Computed values

Bi2OS2 in #129, +1.5% (110) biaxial strain by MACE-MPA-0+D3(BJ) (machine-learned potential) -> ΔE vs. the undeformed cell 4.533 meV/atom, mean in-plane normal stress in the tension-positive convention 2.161 GPa
CaF2-type nickel disilicide, +1.5% (110) biaxial strain by HISS -> lowest optical phonon frequency at Γ (imaginary shown as negative) 302.5 1/cm
copper indium diselenide in #156 by PBEsol (remark: without LO-TO splitting) -> maximum zone-center phonon frequency (no LO-TO splitting) 225 1/cm; vs measured: CuInSe2 (I-42d): highest zone-centre phonon = 212 cm⁻¹ (unpolarised far-infrared reflectivity)
MgAu2Sn in #123 by r²SCAN (remark: without LO-TO splitting) -> maximum zone-center phonon frequency (no LO-TO splitting) 201 1/cm
Ca2Sn4SeS5 in Cmmm by PET-OMat-S (machine-learned potential) -> highest Γ-point phonon frequency of the simulation cell 208.1 1/cm
SrYZn4 in #71 by HSE06 -> near-Fermi-level density of states (DOS, window half-width ≈ 0.2 eV) 0.574 states/eV per atom
Ni2MnCu in #15 by r2SCAN+rVV10 (remark: not the ground state; doubtful: it includes the strain energy of another functional's geometry) -> formation energy from the elements -0.05 eV per atom
In2GaAl2Sb5 in R3m, at 2 GPa by r²SCAN (remark: without LO-TO splitting) -> maximum zone-center phonon frequency (no LO-TO splitting) 334 1/cm
Ta5Ru in #65 by r²SCAN -> lattice parameter along the a axis 4.641 Å, b-axis length 13.74 Å, lattice parameter c 3.220 Å, ρ 16.26 g/cm3, ⟨d_NN⟩ 2.775 Å
In2SnS5 in #1 by LDA -> m_h* (harmonic average over directions) 0.515 m₀
NaRbBi2S4 in C2 by HSE06 -> calculated bandgap 2.13 eV
ZnSnAsSb in #160 by BEEF-vdW -> V/N 30.1 Å³/atom
Na2CdI4 in #65 by r2SCAN+D3(BJ)-ATM -> V/N 35.7 Å³/atom
Ga3AlPAs3 in #160 by PBEsol (remark: without LO-TO splitting) -> maximum zone-center phonon frequency (no LO-TO splitting) 376 1/cm
Nb3Ti4Mo in P4/mmm by MGGAC -> near-Fermi-level density of states (DOS, window half-width ≈ 0.2 eV) 1.712 states/eV per atom
Cs2BaCaZnSe4 in #8, +1% (010) biaxial strain by r²SCAN -> d_max from Ca to its first coordination shell 2.797 Å, lattice strain perpendicular to the (010) planes -0.591 %